Calculated properties

Calculations on SiGe₂C (P4̄m2) (uniaxial strain ∥ [100]: +1.5%) with PBEsol yield a c-axis lattice parameter of 5.138 Å, a density of 4.654 g/cm3, an average nearest-neighbour interatomic distance of 2.150 Å, a shortest Ge–neighbor distance in the first coordination shell of 2.083 Å, a longest Ge–neighbour distance in the first coordination sphere of 2.336 Å and a ⟨ε⊥⟩ of -0.357 %.
With r2SCAN, we obtain for In3GaAl2N6 (P3m1) (+1.5% biaxial strain in the (10-10) plane) a c-axis lattice parameter of 16.62 Å, a density of 5.713 g/cm3, an average nearest-neighbour interatomic distance of 2.001 Å, a shortest Al–neighbor distance in the first coordination shell of 1.893 Å, a longest Al–neighbour distance in the first coordination sphere of 2.017 Å and an out-of-plane strain normal to (101̄0) of -1.143 %.
Calculations on La₂FeAlO₆ (P4/mmm) with PBE yield a c-axis lattice parameter of 3.811 Å, a density of 6.790 g/cm3 and an average nearest-neighbour interatomic distance of 2.058 Å.
Calculations on LiSbSe₂ (I4₁/amd) (ε_biax = +0.75% in the (100) plane) with r2SCAN yield a c-axis lattice parameter of 11.55 Å, a density of 5.120 g/cm3, an average nearest-neighbour interatomic distance of 2.824 Å, a shortest Se–neighbor distance in the first coordination shell of 2.824 Å, a longest Se–neighbour distance in the first coordination sphere of 2.931 Å and an out-of-plane strain normal to (100) of -0.171 %.
Calculations on ordered Ge₀.₇₅Si₀.₂₅O₂ (R3̄) (ε_biax = -1% in the (101̄0) plane) with r2SCAN yield a c-axis lattice parameter of 8.066 Å, a density of 6.320 g/cm3, an average nearest-neighbour interatomic distance of 1.836 Å, a shortest Ge–neighbor distance in the first coordination shell of 1.872 Å, a longest Ge–neighbour distance in the first coordination sphere of 1.951 Å and an out-of-plane strain normal to (101̄0) of 0.609 %.
When unstrained MgTe (P63mc) is measured, a = 4.54, c = 7.395 Å. When unstrained MgTe (wurtzite, P63mc) is measured, the density is 3.85 g/cm³. Calculations on wurtzite magnesium telluride (ε_biax = -1.5% in the (101̄0) plane) with PBE yield a c-axis lattice parameter of 7.386 Å, a density of 3.716 g/cm3, an average nearest-neighbour interatomic distance of 2.802 Å, a shortest Te–neighbor distance in the first coordination shell of 2.802 Å, a longest Te–neighbour distance in the first coordination sphere of 2.813 Å and an out-of-plane strain normal to (101̄0) of 1.513 %.
With r2SCAN, we obtain for CdInGaSe₄ (I4̄) (ε_biax = -3% in the (110) plane) a c-axis lattice parameter of 11.07 Å, a density of 5.521 g/cm3, an average nearest-neighbour interatomic distance of 2.467 Å, a shortest Se–neighbor distance in the first coordination shell of 2.401 Å, a longest Se–neighbour distance in the first coordination sphere of 2.663 Å and an out-of-plane strain normal to (110) of 1.957 %.
Experimentally, unstrained TiC (face-centred cubic, Fm-3m) has a density of 4.93 g/cm³ (298 K). Calculations on TiC (P63/mmc) (-2% biaxial strain in the (10-10) plane) with PBEsol yield a c-axis lattice parameter of 4.166 Å, a density of 4.287 g/cm3, an average nearest-neighbour interatomic distance of 2.069 Å, a shortest C–neighbor distance in the first coordination shell of 2.069 Å, a longest C–neighbour distance in the first coordination sphere of 2.083 Å and an out-of-plane strain normal to (101̄0) of 2.168 %.
With PBE, we obtain for RuZrMo₄N₆ (P3m1) (uniaxial strain ∥ [11̄00]: +1%) a c-axis lattice parameter of 17.01 Å, a density of 8.751 g/cm3, an average nearest-neighbour interatomic distance of 2.156 Å, a shortest Ru–neighbor distance in the first coordination shell of 2.076 Å, a longest Ru–neighbour distance in the first coordination sphere of 2.260 Å and a ⟨ε⊥⟩ of -0.279 %.
As measured, unstrained ZnS (wurtzite 10H, P63mc) has a = 3.824, c = 31.2 Å. As measured, unstrained ZnS (wurtzite 2H, P63mc) has a density of 4.09 g/cm³ (X-ray density). With PBEsol, we obtain for 10H-zinc sulfide (ε_biax = -0.8% in the (101̄0) plane) a c-axis lattice parameter of 30.70 Å, a density of 4.246 g/cm3, an average nearest-neighbour interatomic distance of 2.311 Å, a shortest Zn–neighbor distance in the first coordination shell of 2.309 Å, a longest Zn–neighbour distance in the first coordination sphere of 2.319 Å and an out-of-plane strain normal to (101̄0) of 0.693 %.
With PBE, we obtain for Zn₂SnGeO₆ (R3) (ε_biax = +3% in the (101̄0) plane) a c-axis lattice parameter of 14.16 Å, a density of 6.207 g/cm3, an average nearest-neighbour interatomic distance of 1.980 Å, a shortest O–neighbor distance in the first coordination shell of 1.921 Å, a longest O–neighbour distance in the first coordination sphere of 2.363 Å and an out-of-plane strain normal to (101̄0) of -2.173 %.
With PBE+D3(BJ), we obtain for MoPtS₄ (P6̄m2) (uniaxial strain ∥ [112̄0]: +1.6%) a c-axis lattice parameter of 11.72 Å, a density of 6.444 g/cm3, an average nearest-neighbour interatomic distance of 2.414 Å, a shortest S–neighbor distance in the first coordination shell of 2.411 Å, a longest S–neighbour distance in the first coordination sphere of 2.436 Å and a ⟨ε⊥⟩ of -0.429 %.
With PBEsol, we obtain for Mg2SnSiAs4 (I-4) (-1% biaxial strain in the (110) plane) a c-axis lattice parameter of 11.18 Å, a density of 4.089 g/cm3, an average nearest-neighbour interatomic distance of 2.447 Å, a shortest Mg–neighbor distance in the first coordination shell of 2.587 Å, a longest Mg–neighbour distance in the first coordination sphere of 2.633 Å and an out-of-plane strain normal to (110) of 0.914 %.
With PBEsol, we obtain for K₄PtNi (R3̄m) (uniaxial strain ∥ [11̄00]: +1%) a c-axis lattice parameter of 26.23 Å, a density of 3.149 g/cm3, an average nearest-neighbour interatomic distance of 3.231 Å, a shortest Ni–neighbor distance in the first coordination shell of 3.292 Å, a longest Ni–neighbour distance in the first coordination sphere of 3.357 Å and a ⟨ε⊥⟩ of -0.340 %.
Measurements on unstrained NaNbS2 (P63/mmc) find a = 3.366, c = 14.52 Å (diffraction). Calculations on NaNbS₂ (P6₃/mmc) (ε_biax = -3.6% in the (101̄0) plane) with PBE yield a c-axis lattice parameter of 13.75 Å, a density of 4.361 g/cm3, an average nearest-neighbour interatomic distance of 2.541 Å, a shortest Nb–neighbor distance in the first coordination shell of 2.479 Å, a longest Nb–neighbour distance in the first coordination sphere of 2.520 Å and an out-of-plane strain normal to (101̄0) of 2.163 %.
With PBE, we obtain for CsAlH4 (I-4m2) (remark: doubtful) a c-axis lattice parameter of 4.594 Å.
Calculations on CoAuB₂ (Amm2) with PBEsol (remark: doubtful) yield a c-axis lattice parameter of 8.379 Å.
Calculations on MgGa₂GeN₄ (I4̄) (ε_biax = +1.5% in the (110) plane) with PBEsol yield a c-axis lattice parameter of 9.235 Å, a density of 5.148 g/cm3, an average nearest-neighbour interatomic distance of 1.930 Å, a shortest Mg–neighbor distance in the first coordination shell of 2.056 Å, a longest Mg–neighbour distance in the first coordination sphere of 2.068 Å and an out-of-plane strain normal to (110) of -0.790 %.
With rVV10, we obtain for FeBN₂ (P6̄m2) (remark: doubtful) a c-axis lattice parameter of 6.489 Å.
Calculations on SnGeSe2 (R-3m) (+2.4% uniaxial strain along [11-20]) with PBEsol yield a c-axis lattice parameter of 19.84 Å, a density of 6.026 g/cm3, an average nearest-neighbour interatomic distance of 2.842 Å, a shortest Se–neighbor distance in the first coordination shell of 2.806 Å, a longest Se–neighbour distance in the first coordination sphere of 2.962 Å and a ⟨ε⊥⟩ of -0.727 %.
With PBE, we obtain for Ga₂BAs₃ (P3m1) (ε_biax = +2.4% in the (101̄0) plane) a c-axis lattice parameter of 9.793 Å, a density of 4.873 g/cm3, an average nearest-neighbour interatomic distance of 2.301 Å, a shortest As–neighbor distance in the first coordination shell of 2.108 Å, a longest As–neighbour distance in the first coordination sphere of 2.544 Å and an out-of-plane strain normal to (101̄0) of -1.360 %.
Measurements on unstrained Li3Bi (cubic, Fm-3m) find a density of 5.03 g/cm³ (X-ray). With PBEsol, we obtain for lithium bismuthide (Li₃Bi) (P6₃/mmc) (uniaxial strain ∥ [112̄0]: +1.6%) a c-axis lattice parameter of 8.426 Å, a density of 4.592 g/cm3, an average nearest-neighbour interatomic distance of 2.740 Å, a shortest Li–neighbor distance in the first coordination shell of 2.739 Å, a longest Li–neighbour distance in the first coordination sphere of 3.134 Å and a ⟨ε⊥⟩ of -0.173 %.
With PBE, we obtain for AuGeN (P6₃mc) (remark: doubtful) a c-axis lattice parameter of 12.42 Å.
Calculations on HfSn₂O₆ (P3̄m1) with PBE (remark: doubtful) yield a c-axis lattice parameter of 9.156 Å.